Compound, Space group, Case, Functional, Remark, Result, experiment
AuAlS2, P2/c, -, HSE, -, lowest optical phonon at the zone centre (negative if imaginary) 46.00 cm⁻¹, -
Au3NbSe2Te2, Cmm2, -, r²SCAN, -, density 7.781 g/cm³; mean distance to the nearest neighbour 2.583 Å; lattice constant a 8.542 Å; lattice constant b 8.907 Å; lattice constant c 6.154 Å; mean distance from the Au site to its 4 nearest neighbours 2.656 Å, -
GaAlS3, Cc, -, GGA-PBEsol, -, static permittivity 9.9, -
MgZrZnSn, Pmmm, -, SOGGA, -, density of states within about 0.2 eV of the Fermi level 0.351 states/eV per atom; mean Fermi velocity 6.423 10⁵ m/s, -
LaHgPO, P4/nmm, -, DFT-LDA, doubtful: the gap is so narrow that the bands may be inverted, hole mass (harmonic mean over directions) 0.289 m_e, -
Ta2Nb3W, Cmmm, -, PET-OMAD-S (machine-learned potential), -, volume 17.2 Å³/atom, -
ordered Ge0.5Sn0.5O2, P2/c, -, GGA-PBEsol, without LO-TO splitting, top optical phonon 756 cm-1, -
Au8SF6, R-3, -, GGA-PBEsol, -, volume 15.9 Å³/atom, -
Mg2SnGeN4, Pc, -, HSE06+BSE, -, refractive index at 589 nm with excitons 2.421, -
KGaH2, Cmcm, -, r²SCAN, -, mean electron mass 0.14 m_e, -
BaRh3B2, P6/mmm, -, PET-MAD-S 1.6 (machine-learned potential), -, bulk modulus 175 GPa, -
Pt3Se8, R-3, -, SevenNet-0 (machine-learned potential), -, bulk modulus 46 GPa, -
CsCl-type ruthenium monoaluminide, -, -, r²SCAN, -, Poisson's ratio (Hill average) 0.275; longitudinal speed of sound in a polycrystal 6.891 km/s; transverse speed of sound in a polycrystal 3.842 km/s; elastic Debye temperature 537.9 K, "Poisson's ratio = 0.28 (polycrystal, experimental column of Table 8)"
barium hafnium sulfide, Cmmm, -, GGA-PBEsol, doubtful, mean electron mass 0.27 m_e, -
SrLi2O2, I41/amd, -, HSE, -, lowest optical phonon at the zone centre (negative if imaginary) -90.94 cm⁻¹, -
NaAgAl2S2Te2, C2, -, r²SCAN, -, mean electronic relative permittivity 5.515; long-wavelength refractive index (mean over directions) 2.348, -
delafossite LaCuO2, -, +2% uniaxial strain along [11-20], r²SCAN, -, lowest optical phonon at the zone centre (negative if imaginary) 112.7 cm⁻¹, -
Ca2MgTe3, P-3m1, -, PET-OMAD-S (machine-learned potential), -, volume 29.2 Å³/atom, -
CsMgBeCl5, P1, -, GGA-PBEsol, -, calculated smallest direct gap 5.221 eV, -
sodium metagallate, R-3m, +3% biaxial strain in the (0001) plane, DFT-LDA, -, lowest optical phonon at the zone centre (negative if imaginary) 170.0 cm⁻¹; mean electronic relative permittivity 3.671; long-wavelength refractive index (mean over directions) 1.916; birefringence (extraordinary less ordinary index) -0.222, -
BaCaLaNbO6, I-4, -, GGA-PBEsol, doubtful, hole mass (harmonic mean over directions) 2.580 m_e, -
Sr3OS2, P-3m1, -, MS2, doubtful: it includes the strain energy of another functional's geometry, energy of formation -2.39 eV/atom, -
Tl3TaTe4, I-43m, -, GGA-PBEsol, -, calculated band gap 1.27 eV, -
L12 titanium trialuminide, -, +0.5% uniaxial strain along [110], r²SCAN, -, density 3.446 g/cm³; mean distance to the nearest neighbour 2.795 Å; shortest distance from Ti to its first shell of neighbours 2.795 Å; longest distance from Ti to its first shell of neighbours 2.811 Å; mean transverse strain -0.103 %, unstrained TiAl3 (I4/mmm): density = 3.4 g/cm³